Calculated properties

According to r2SCAN, Ca₂OCl₂ (C2/c, no. 15) has a calculated Eg (direct) of 5.12 eV.

At the r2SCAN+rVV10 level, LiPtSbS3 (P212121) shows a calculated Eg (direct) of 1.39 eV.

According to HSE06, La₂ScAlO₆ (R3̄, no. 148) has a calculated Eg (direct) of 6.06 eV and a calculated electronic band gap Eg with SOC included of 6.02 eV.

At the HSE06 level, SnSb₂Te₄ (P6₃mc, no. 186) shows a calculated Eg (direct) of 0.53 eV.

According to HSE06, anticotunnite lithium oxide has a calculated Eg (direct) of 7.49 eV.

According to r2SCAN, Ba3BN3 (Pmma) has a calculated Eg (direct) of 1.28 eV.

At the HSE06 level, CdZnSe₂ (I4̄2d, no. 122) shows a calculated Eg (direct) of 1.83 eV, a calculated electronic band gap Eg with SOC included of 1.70 eV, a calculated density of 5.39 g/cm3 and a formation energy with respect to competing phases of 6 meV/atom. Experiment gives CdZnSe2 (alloy, F-43m) a band gap of 2.1 eV (experimental value quoted from Adachi's 2009 compilation).

At the r2SCAN level, MgB4 (Pnma) shows a calculated Eg (direct) of 0.84 eV.

According to r2SCAN, Ba7Cd2Zn4Hf4O21 (Cm) has a calculated Eg (direct) of 3.15 eV.

According to rev-vdW-DF2, KBi(CO₃)₂ (P2₁, no. 4) has a calculated Eg (direct) of 3.65 eV.

According to HSE06, gallium(III) selenide (P3₁, no. 144) has a calculated Eg (direct) of 1.96 eV, a calculated electronic band gap Eg with SOC included of 1.91 eV, a calculated density of 4.92 g/cm3 and a formation energy with respect to competing phases of -14 meV/atom. When Ga2Se3 (phase not stated) is measured, the band gap is 1.9 eV. When Ga2Se3 (α, sphalerite, F-43m) is measured, the smallest direct gap is 2.1 eV.

At the r2SCAN level, RbCu₂VTe₄ (Ama2, no. 40) shows a calculated Eg (direct) of 0.82 eV.

At the HSE06 level, HfTa₂TeO₁₀ (I4̄m2, no. 119) shows a calculated Eg (direct) of 2.75 eV, a calculated density of 7.19 g/cm3 and a formation energy with respect to competing phases of 50 meV/atom.

According to HSE06, GaCr(BO₃)₂ (R3̄, no. 148) has a calculated Eg (direct) of 5.11 eV and a calculated electronic band gap Eg with SOC included of 5.08 eV.

At the HSE06 level, HgCd3GeTe6 (Cc) shows a calculated Eg (direct) of 0.67 eV, a calculated electronic band gap Eg with SOC included of 0.48 eV, a calculated density of 6.15 g/cm3 and a formation energy with respect to competing phases of 46 meV/atom.

According to HSE06, BaTeF₆ (P2₁2₁2₁, no. 19) has a calculated Eg (direct) of 6.23 eV.